Computed values

Crystal & Space group & Case & experiment & Functional & Remark & Result \\
\hline
TiNb3Ir8 & P-4m2 & - & - & MACE-MPA-0 (machine-learned potential) & - & frequency of the lowest Γ-point optical mode (negative values denote imaginary frequencies) -82.46 cm⁻¹ \\
Fe2ZnB2 & Cmmm & - & - & GGA-PBE & - & DOS near EF (about ±0.2 eV) 0.384 states/eV per atom; spin polarization ratio near the Fermi energy 26.19 %; largest atomic spin magnetic moment 1.111 μ_B \\
CoAu2CuSn4 & P2/m & +1.5% uniaxial strain along [001], other dimensions held & - & r²SCAN & - & average nearest-neighbor distance 2.637 Å; shortest bond length from Co to its first coordination sphere 2.625 Å; longest Co–X distance (X = first-shell neighbor) 2.651 Å \\
3R-MoS2 & - & - & MoS2 (P63/mmc): electron mass = 0.85 m_e (approximate, electron-doped surface layer, density of order 1e13 cm-2, ARPES) & GGA-PBE & - & CBM effective mass 0.62 m_0 \\
cubic SrSnO3 & - & - & SrSnO3 (Pnma): band gap = 4.16 eV & PBE0@PBE & - & calculated electronic band gap 3.89 eV \\
GeZrO4 & Pc & using the HfZrO4 cell parameters & - & r²SCAN & doubtful & hole effective mass (harmonic mean over directions) 2.442 m_0 \\
ordered Hf0.5Ti0.5O2 & P-4m2 & external pressure of 20 GPa & Hf0.5Ti0.5O2 (Pbcn) at ambient pressure: density = 7.21 g/cm³ & GGA-PBE & - & cell length a 3.422 Å; c-axis lattice parameter 4.974 Å; ρ_calc 8.276 g cm⁻³; average nearest-neighbor distance 1.972 Å; shortest bond length from Hf to its first coordination sphere 1.996 Å; longest Hf–X distance (X = first-shell neighbor) 1.996 Å \\
Ca2CoAg & P4/mmm & +2% biaxial strain in the (001) plane & - & LAK & - & DOS near EF (about ±0.2 eV) 0.609 states/eV per atom; average Fermi velocity 2.866 10⁵ m/s; spin polarization ratio near the Fermi energy -57.42 %; largest atomic spin magnetic moment 1.691 μ_B \\
Zn7S2Se5 & R3m & [0001] axis strained uniaxially by +1.5% & - & SevenNet-l3i5 (machine-learned potential) & - & average volume per atom 22.8 Å^3/atom \\
ordered Nb0.5Ta0.5Si & Amm2 & - & - & PET-OMAD-S (machine-learned potential) & - & average volume per atom 15.7 Å^3/atom \\
CaTaO3 & Pm-3m & [110] axis strained uniaxially by +1.5% & - & GGA-PBE & - & calculated electronic band gap 0.00 eV \\
NbTaV2Si4 & Pmmm & - & - & GGA-PBEsol & - & cell length a 3.357 Å; lattice parameter b 4.443 Å; c-axis lattice parameter 7.588 Å; ρ_calc 7.162 g cm⁻³; average nearest-neighbor distance 2.510 Å \\
ordered Ta0.5Nb0.5Ru & I4/mmm & - & - & DFT-LDA & - & DOS near EF (about ±0.2 eV) 1.099 states/eV per atom; average Fermi velocity 4.084 10⁵ m/s \\
TaS2 & - & 2D form, strained -2.4% along both in-plane axes & - & GGA-PBEsol & without LO-TO splitting & maximum zone-center phonon frequency (no LO-TO splitting) 401 cm⁻¹ \\
CdI2-type MgI2 & - & - & - & vdW-DF2 & - & frequency of the lowest Γ-point optical mode (negative values denote imaginary frequencies) 61.21 cm⁻¹ \\
GeTaCSn & P3m1 & - & - & PET-OMat-S (machine-learned potential) & without LO-TO splitting & maximum zone-center phonon frequency (no LO-TO splitting) 711 cm⁻¹ \\
cubic perovskite CaSnO3 & Pm-3m & external pressure of 4 GPa & CaSnO3 (Pm-3m) at ambient pressure: volume = 10.97 Å³/atom (diffraction) & GGA-PBE & - & average volume per atom 13.0 Å^3/atom \\
CdMgSSe & P3m1 & - & - & GW (G0W0 from PBE) & - & calculated electronic band gap 2.74 eV \\
W2PtNi & Pmmm & - & - & GGA-PBE & - & cell length a 2.702 Å; lattice parameter b 3.994 Å; c-axis lattice parameter 5.412 Å; ρ_calc 17.66 g cm⁻³; average nearest-neighbor distance 2.632 Å \\
Cd4CCl4 & I4/mmm & - & - & GGA-PBE & - & CBM effective mass 0.12 m_0 \\
MgSn5O6 & Cm & external pressure of 3 GPa & - & PBE+D3(BJ) & - & average volume per atom 16.0 Å^3/atom \\
V4Cr3AgO12 & P1 & - & - & PBE+U & - & largest atomic spin magnetic moment 3.040 μ_B \\
Rb2PtC2 & P-3m1 & using the K2PtC2 cell parameters & - & HSE06@PBE & - & calculated lowest direct bandgap 2.018 eV \\
rock-salt TaC & - & - & - & GGA-PBE & - & DOS near EF (about ±0.2 eV) 0.314 states/eV per atom; average Fermi velocity 9.616 10⁵ m/s \\
W3MoGeSi7 & Pmm2 & - & - & r²SCAN & - & average volume per atom 13.6 Å^3/atom \\
BaAl2SnO6 & P4/mmm & - & - & rigid-ion Morse (force field) & - & elastic modulus C11 207.1 GPa; elastic modulus C12 226.2 GPa; elastic modulus C13 134.1 GPa; elastic modulus C33 304.0 GPa; elastic modulus C44 89.31 GPa \\
HgSe & P3_221 & - & HgSe (F-43m): band gap = 0.0 eV (zero-gap material) & GW (G0W0 from PBE) & - & calculated electronic band gap 1.93 eV \\
ordered ZnSe0.5Te0.5 & P-6m2 & using the Fe2SeTe cell parameters & - & GGA-PBE & doubtful & DOS near EF (about ±0.2 eV) 0.113 states/eV per atom \\
Hf4Ti2CN5 & P-3m1 & - & - & GGA-PBE & - & calculated electronic band gap 0.00 eV \\
B1 InN & - & using the HfN cell parameters & unstrained InN (P63mc): Debye temperature = 660 K (calorimetric, fit over narrow temperature range, heat capacity Debye fit) & GGA-PBE & - & Hill-averaged Poisson ratio 0.289; polycrystalline longitudinal sound velocity 6.910 km/s; aggregate shear-wave velocity VS 3.767 km/s; ΘD (elastic) 551.7 K \\
BaPbGe2O6 & P4/mmm & - & - & MACE-MPA-0 (machine-learned potential) & - & elastic modulus C44 129.7 GPa; Hill-averaged Poisson ratio 0.263; polycrystalline longitudinal sound velocity 5.896 km/s; aggregate shear-wave velocity VS 3.344 km/s; ΘD (elastic) 479.4 K \\
In3GaAs3Sb & Pm & - & - & PET-OMAD-S (machine-learned potential) & - & ΘD (elastic) 227.1 K \\